First-principles data

formula	symmetry	system	expt.	theory	remark	average volume per atom [Å³/atom]
YZrAl	P4/nmm, No. 129	-	-	r²SCAN+SOC	-	25.0
Ga<sub>3</sub>AlPAs<sub>3</sub>	R3m, No. 160	-1.2% biaxial strain in the (11-20) plane	-	PET-OMAD-S (machine-learned potential)	-	21.7
HgCd3O4	Pmmm	-	-	BEEF-vdW	-	14.3
TiTaWRu<sub>3</sub>	P3m1, No. 156	-	-	SOGGA	-	14.7
BeCd<sub>2</sub>Te<sub>3</sub>	P3m1, No. 156	-	-	SevenNet-0+D3(BJ) (machine-learned potential)	-	29.8
CaInVF6	P312	-2.25% uniaxial strain along [0001]	-	PBEsol	doubtful: the cell isn't fully relaxed	17.2
BaPbS<sub>2</sub>	Pm, No. 6	-	-	optB88-vdW	-	31.5
α′-Ag<sub>3</sub>In	Pm-3m, No. 221	+0.5% uniaxial strain along [111]	unstrained Ag3In (Pm-3m): volume 17.79 Å³/atom (diffraction)	PBEsol	doubtful: the k-mesh, or the interpolation on it, may be too coarse	17.8
Zr<sub>2</sub>Al	I4/mcm, No. 140	-	-	HSE06	-	21.0
MgCu<sub>2</sub>SiS<sub>4</sub>	I-42m, No. 121	+2.25% biaxial strain in the (001) plane	unstrained MgCu2SiS4 (Pmn21): volume 18.83 Å³/atom (293 K, diffraction)	mBEEF	-	19.0
Mg<sub>2</sub>Zn<sub>2</sub>S<sub>3</sub>Te	Amm2, No. 38	-	-	MACE-MPA-0 (machine-learned potential)	-	24.1
Hg<sub>8</sub>S<sub>6</sub>TeSe	Pm, No. 6	-	-	LDA	-	26.2